Calculated properties

compound	symmetry	case	theory	remark	result	observed
MgSe	F4̄3m	at the lattice parameters of MgS	DFT-PBE	-	G_Hill 9.73 GPa; isotropic Young's modulus in the Voigt–Reuss–Hill (VRH) scheme 28.07 GPa; c11 86.36 GPa; c12 78.62 GPa; c44 17.71 GPa	-
Ga₃P₂N	Cc	+2% uniaxial strain parallel to [100]	DFT-PBEsol	-	unit-cell edge length a 6.384 angstrom; length of lattice vector b 10.82 angstrom; c-axis lattice parameter 6.225 angstrom; ρ_calc 4.679 g/cm^3; average nearest-neighbor distance ⟨dNN⟩ 2.103 angstrom; minimum first-shell distance around N 1.983 angstrom	-
NiCoB	Fmmm	-	DFT (LDA)	doubtful: it includes the strain energy of another functional's geometry	E_form -0.4 eV atom⁻¹	-
orthorhombic tridymite (SiO₂)	C222₁	+1.2% uniaxial strain parallel to [100]	DFT (LDA)	-	mean atomic volume 13 Å³/atom	unstrained SiO2 (C2221): volume 15.08 Å³/atom (diffraction)